Calculated properties

We ran r2SCANh on As1 Pt1 Sb1 in Pca21 and found that its average volume per atom is 20.2 Å³ per atom. We ran DFT (PBEsol) on ReSi2 in I4/mmm and found that its average volume per atom is 13.0 Å³ per atom. In the lab, ReSi2 (I4/mmm) shows a volume of 12.58 Å³/atom (diffraction). When Al16 La6 Sb21 Sn16 in P-3m1 is calculated with r2SCAN meta-GGA, the average volume per atom is 31.9 Å³ per atom. We ran r2SCAN meta-GGA on H5 P2 Pd12 in Pmm2 and found that its average volume per atom is 12.0 Å³ per atom. When CsCl2F in R3m is calculated with r2SCAN meta-GGA, the average volume per atom is 27.9 Å³ per atom. When Ag7 Ge2 Pd2 Ru4 Si1 Zn2 in P4/mmm is calculated with DFT (PBEsol), the average volume per atom is 14.7 Å³ per atom. We ran r2SCAN+rVV10 on BaPbV2O7 in P21 and found that its average volume per atom is 15.4 Å³ per atom. We ran r2SCAN meta-GGA on ZrNi2BeBC in I4mm and found that its average volume per atom is 10.7 Å³ per atom. When B4 In1 Li1 O10 Sr2 in P21/c is calculated with r2SCAN meta-GGA, the average volume per atom is 11.3 Å³ per atom. When it is measured, the volume is 11.30 Å³/atom (diffraction). When Al2 N4 Si1 Zn1 in P21 is calculated with r2SCAN meta-GGA, the average volume per atom is 10.3 Å³ per atom. When Ge1 Li2 Mg1 Sn1 Te4 in R3m is calculated with HSEsol, the average volume per atom is 25.7 Å³ per atom. When Ag1 Au1 Ni1 O4 in P2/m is calculated with r2SCAN meta-GGA, the average volume per atom is 14.6 Å³ per atom. When Ba1 O1 Pb2 in P4/nmm is calculated with r2SCAN+rVV10, the average volume per atom is 25.8 Å³ per atom. When Mg1 O4 Pt1 Sr1 in Pnma is calculated with r2SCAN meta-GGA, the average volume per atom is 12.1 Å³ per atom. When O9 Pb3 Sb4 in R3 is calculated with HSE06 hybrid DFT, the average volume per atom is 19.4 Å³ per atom. We ran r2SCAN+rVV10 on MgPd3In4 in Im-3m and found that its average volume per atom is 18.0 Å³ per atom.